| crystal | symmetry | system | expt. | functional | result |
|---|---|---|---|---|---|
| TaMoS3Se | P3m1 | - | - | DFT (LDA) | density of states within about 0.2 eV of the Fermi level 0.436 states/eV per atom |
| RuFeCSe | - | sheet, on the lattice of RuFeCTe | - | DFT-PBEsol | density of states within about 0.2 eV of the Fermi level 0.882 states/eV per atom; spin polarisation near the Fermi level -45.45 %; largest spin moment on one atom 1.384 μB |
| Pt4Si3Ge | Pm | - | - | DFT-PBE | density of states within about 0.2 eV of the Fermi level 0.246 states/eV per atom |
| Ni1 Pt1 Si2 | Pmn21 | -3.6% biaxial strain in (010), no Poisson relaxation | - | DFT-PBE | density of states within about 0.2 eV of the Fermi level 0.267 states/eV per atom; energy relative to the unstrained cell 47.58 meV/atom; mean in-plane stress, positive in tension -16.58 GPa |
| SnSeTe | P63mc | at 0.5 GPa | - | LAK | density of states within about 0.2 eV of the Fermi level 0.497 states/eV per atom |
| Ni1 Si1 | Pmmn | -2.25% [100] uniaxial strain, lateral dimensions fixed | - | TPSS | density of states within about 0.2 eV of the Fermi level 0.264 states/eV per atom; mean Fermi velocity 5.904 10⁵ m/s; energy relative to the unstrained cell 4.103 meV/atom; uniaxial stress, positive in tension -4.951 GPa |
| S1 Se5 Ta3 | - | two-dimensional (2D) nanosheet, cell parameters taken from Mo3Se5S | - | DFT-PBE | density of states within about 0.2 eV of the Fermi level 0.858 states/eV per atom |
| Cr1 S4 Ta1 | P-6m2 | under 1 GPa pressure | - | LDA (VWN) | density of states within about 0.2 eV of the Fermi level 0.437 states/eV per atom |
| MgLiSn | F-43m | +1% uniaxial strain along [111] | - | SCAN | density of states within about 0.2 eV of the Fermi level 0.409 states/eV per atom; mean Fermi velocity 8.794 10⁵ m/s; energy relative to the unstrained cell 0.295 meV/atom; uniaxial stress, positive in tension 0.482 GPa |
| In1 Li2 Sn1 | Fm-3m | - | - | DFT-r2SCAN | density of states within about 0.2 eV of the Fermi level 0.252 states/eV per atom |
| ScTaV2Re2 | Imm2 | +2.25% shear strain between [001] and [010] | - | DFT-PBEsol | density of states within about 0.2 eV of the Fermi level 0.461 states/eV per atom; energy relative to the unstrained cell 2.337 meV/atom; shear stress 2.091 GPa |
| C1 Sn3 | P-3m1 | - | - | DFT-PBEsol | density of states within about 0.2 eV of the Fermi level 0.390 states/eV per atom |
| As1 C3 Hf2 Zr2 | R-3m | - | - | optB88-vdW | density of states within about 0.2 eV of the Fermi level 0.201 states/eV per atom |
| C3 Hf1 Ta2 | I4/mmm | uniaxially strained by +1.6% along [100] | - | LDA (VWN) | density of states within about 0.2 eV of the Fermi level 0.292 states/eV per atom |
| SiPt | I-4m2 | on the lattice of SiSn | - | DFT-PBEsol | density of states within about 0.2 eV of the Fermi level 0.629 states/eV per atom; mean Fermi velocity 6.209 10⁵ m/s |
| Ba2 O6 Sn1 Ta1 | P4/mmm | under 2.5 GPa pressure | - | DFT-PBE | density of states within about 0.2 eV of the Fermi level 0.098 states/eV per atom |
| Mo1 Te4 Ti1 | P-6m2 | +2.25% shear, axes [1-100] and [11-20] | - | LDA (VWN) | density of states within about 0.2 eV of the Fermi level 0.371 states/eV per atom |
| Nb1 S4 W1 | - | two-dimensional (2D) nanosheet, uniaxially strained in-plane by -2%, normal to a shortest lattice vector | - | DFT-PBE | density of states within about 0.2 eV of the Fermi level 0.464 states/eV per atom |
| Co1 Cs2 Cu1 F6 | Fm-3m | - | - | TPSS | density of states within about 0.2 eV of the Fermi level 1.339 states/eV per atom; spin polarisation near the Fermi level -80.03 %; largest spin moment on one atom 2.834 μB |
| CoPd3 | P4/mmm | - | CoPd3 (alloy, Fm-3m): ordered moment = 2 μB (for Co, neutron diffuse scattering) | DFT (LDA) | density of states within about 0.2 eV of the Fermi level 1.668 states/eV per atom; mean Fermi velocity 1.987 10⁵ m/s; spin polarisation near the Fermi level -49.97 %; largest spin moment on one atom 1.966 μB |
| Pt2Mo-type VNi2 | Immm | -3% [010] uniaxial strain, lateral dimensions fixed | - | optB88-vdW | density of states within about 0.2 eV of the Fermi level 0.829 states/eV per atom; mean Fermi velocity 3.535 10⁵ m/s |
| CaPbNb2O6 | Amm2 | -4.5% uniaxial strain along [100], other dimensions held | - | DFT-PBEsol | density of states within about 0.2 eV of the Fermi level 0.314 states/eV per atom; energy relative to the unstrained cell 36.71 meV/atom; uniaxial stress, positive in tension -22.20 GPa |
| rock-salt InSb | Fm-3m | - | - | PBEsol+D3(BJ) | density of states within about 0.2 eV of the Fermi level 0.582 states/eV per atom; mean Fermi velocity 10.32 10⁵ m/s |
| As1 Br1 Cu2 | R3m | - | - | r²SCAN+rVV10 | density of states within about 0.2 eV of the Fermi level 0.308 states/eV per atom; mean Fermi velocity 5.569 10⁵ m/s |